Computed values

DFT-r2SCAN predicts that the (11-20) facet of Ir2Ge3 [R-3c] has a surface energy γ of 1.21 J/m². DFT-r2SCAN predicts that Ga2TiO5 [Cmcm] has a net spin moment of 0.00 μ_B/atom. DFT-r2SCAN gives Fe4Co8GaSi3 [R-3m] a G of 120 GPa and an E of 306 GPa. DFT-HSE06 predicts that silicon tetrafluoride [F-43m] has a calculated bandgap energy of 10.14 eV. rev-vdW-DF2 predicts that Ta2Te [P4/nmm] has a net spin moment of 0.00 μ_B/atom. the RPA on the volume (on r2SCAN's orbitals) predicts that La3Th3Si4 [Amm2] has a volume in the random-phase approximation of 26.42 Å3/atom. DFT-r2SCAN gives the (116) surface of Sc3Au4Zn2 [I4/mmm] a surface energy γ of 1.37 J/m². DFT-r2SCAN gives AlIr2O6 [P42/mnm] a bulk modulus B_0 of 274 GPa. rev-vdW-DF2 gives N2H2O2 [C2/c] a net spin moment of 0.00 μ_B/atom. the RPA on formation and cohesion (on r2SCAN's orbitals) predicts that AlTeI [P21/c] has an atomisation energy per atom within the random phase approximation (RPA) of 2.95 eV/atom and a formation energy from exact exchange plus RPA correlation (EXX+RPA) of -0.74 eV/atom. r2SCAN+rVV10 predicts that rhombohedral germanium selenide [R3m] has an atomic volume of 22.9 Å3/atom. In the lab, GeSe (Pnma) shows a volume of 22.91 Å³/atom (diffraction). DFT-r2SCAN predicts that Mn2VGa [Fm-3m] has a G of 67 GPa and an E of 166 GPa. r2SCAN+U with independent particles and HSE06's gap gives BaCoO2 [P3121] (gap: HSE06, wavelength: 589, thickness: 500) a polarization-dependent absorption edge shift of 0.20 eV, an abs. coeff. (589 nm) of 0.00 per μm, a theoretical maximum solar cell efficiency for a film 500 nm thick of 1.8 %, an IPA optical dielectric constant of 3.89 and an Abbe value of 20.8. diffusion Monte Carlo on cohesion (with LDA's fixed nodes) gives K4BeAs2 [R-3m] an E_coh (DMC) of 2.35 eV/atom. DFT-r2SCAN gives MoFeSi [Pnma] (remark: the crystal is unstable) a negative of the reaction energy (−ΔE_r) with solid S of 1.36 eV per S atom. DFT-r2SCAN gives TlPaO3 [Pm-3m] an atomic volume of 16.8 Å3/atom. derived from the RPA on formation and cohesion (on r2SCAN's orbitals) gives CuNb2CS2 [P3m1] a gravimetric heat of formation (RPA, exothermic positive) of 1.506 kJ/g. DFT-r2SCAN gives the (2 1 1) facet of Ta2WRu [Fm-3m] a vacuum work function of 4.02 eV. DFT-HSE06 gives orpiment (arsenic trisulfide) a calculated bandgap energy of 2.72 eV. In the lab, it shows a band gap of 2.7 eV (monoclinic alpha (orpiment), optical absorption). DFT-r2SCAN predicts that ZnAlPS [R3m] has a ΔH_f of -0.70 eV/atom. DFT-r2SCAN predicts that ZrTi2C3 [P-3m1] has a bulk modulus B_0 of 247 GPa. HSE06+D3 gives ScInTe3 [Cmc21] a K_HSE06 of 31.8 GPa, a shear modulus (HSE06) of 18 GPa and an E (HSE06) of 45 GPa. r2SCAN+rVV10 gives NaRhO2 [P63/mmc] a net spin moment of 0.00 μ_B/atom. DFT-r2SCAN gives the (10-10) surface of CoF3 [R-3c] a surface energy γ of 0.52 J/m².